[r2SCAN] Gd8Sc8W7TeO48 (P1): bulk modulus B = 162 GPa
[r2SCAN] CaO6Pt3 (Immm): bulk modulus B = 209 GPa
[PBEsol] TiMoB2C (R3m): bulk modulus B = 297 GPa
[r2SCAN] As2Ba2Sb2Si (Fdd2): bulk modulus B = 37 GPa
[r2SCAN] CoMn3N4 (Pm-3m): bulk modulus B = 234 GPa
[r2SCAN] CSi (Cmc2_1): bulk modulus B = 223 GPa; vs experiment: CSi (β, F-43m): bulk modulus = 220 GPa
[r2SCAN] Hf3MgN (Pm-3m): bulk modulus B = 144 GPa
[r2SCAN] CaCo2NiO6 (Cmcm): bulk modulus B = 132 GPa
[r2SCAN] CTaW (P31m): bulk modulus B = 319 GPa
[r2SCAN] Li5Al4 (P-3m1): bulk modulus B = 43 GPa
[r2SCAN+rVV10] AgInMg2Te4 (I-42m): bulk modulus B = 41 GPa
[r2SCAN+rVV10] Rb2HTeI (R3m): bulk modulus B = 11 GPa
[r2SCAN] Hf3O8Sn (Immm): bulk modulus B = 222 GPa
[r2SCAN] Mg5Hg3 (P63/mcm): bulk modulus B = 47 GPa
[r2SCAN] Cs3Fe4Co2As6 (Immm): bulk modulus B = 34 GPa
[r2SCAN+rVV10] CoTe3 (Pnnm): bulk modulus B = 63 GPa
[r2SCAN] Cs4Pt3S5 (R-3c): bulk modulus B = 26 GPa
[r2SCAN] CO2 (P4_2/mnm): bulk modulus B = 7 GPa; vs experiment: CO2 (Pa-3): bulk modulus = 8 GPa (from measured speeds of sound)
[r2SCAN] AuIn11Rb8 (R-3c): bulk modulus B = 13 GPa
[r2SCAN] AsLa2LiO6 (P2/c): bulk modulus B = 106 GPa
[r2SCAN+rVV10] F2N3Ru (P-1): bulk modulus B = 23 GPa
[r2SCAN] ordered MoGe0.75Si0.25 (R3): bulk modulus B = 205 GPa
[r2SCAN+U] Be11CrO12 (P4_2/mmc): bulk modulus B = 218 GPa
[r2SCAN] Au3CsIn4 (P4/mmm): bulk modulus B = 38 GPa